DFT results

## AlBP2 (Pmc21)
PBEsol results
remark: doubtful: the gap is so narrow that the bands may be inverted
hole mass (harmonic mean over directions): 0.394 m_e

## CrOCl (Pmmn)
r²SCAN results
hole mass (harmonic mean over directions): 1.091 m_e
largest spin moment on one atom: 2.910 μB

## SnZr3Sr4O12 (P4/m)
PBEsol results
remark: doubtful
hole mass (harmonic mean over directions): 2.422 m_e

## Zr2HfS4Se2 (Cm)
PBE+D3(BJ) results
hole mass (harmonic mean over directions): 0.370 m_e
shear modulus (Hill average): 27.07 GPa
Young's modulus (Hill average): 65.55 GPa
highest zone-centre vibration of the computed cell: 319.2 cm⁻¹
energy of mixing from Hf3S4Se2 and Zr3S4Se2 in the C2/m structure: -0.547 meV/atom

## ordered Cs0.75Rb0.25H (Pm-3m)
PBEsol results
hole mass (harmonic mean over directions): 0.600 m_e
shear modulus (Hill average): 7.74 GPa
Young's modulus (Hill average): 18.67 GPa
highest zone-centre vibration of the computed cell: 523.7 cm⁻¹
energy of mixing from RbH and CsH in the Fm-3m structure: 7.815 meV/atom

## In5GaAs2P4 (Pm)
LDA results
remark: doubtful: the gap is so narrow that the bands may be inverted
hole mass (harmonic mean over directions): 0.059 m_e

## LaKC2O6 (Pmn21)
PBEsol results
hole mass (harmonic mean over directions): 2.134 m_e

## γ-InSe (R3m)
PBE results
remark: doubtful: the gap is so narrow that the bands may be inverted
hole mass (harmonic mean over directions): 0.096 m_e
experimental value: hole mass = 0.17 m_e (gamma-rhombohedral, along c, quoted measured value from earlier work)

## CdCs2Cl2F2 (I4/mmm)
LDA results
hole mass (harmonic mean over directions): 0.803 m_e

## tetradymite-type Bi2Te2Se, ultrathin sheet, 2-layer-thick film
r²SCAN results
hole mass (harmonic mean over directions): 0.576 m_e

## BiSbSeTe2 (R3m)
r2SCAN+rVV10 results
hole mass (harmonic mean over directions): 0.074 m_e

## ScGa2AlN4 (P2/m)
mBJ results
remark: doubtful
hole mass (harmonic mean over directions): 0.679 m_e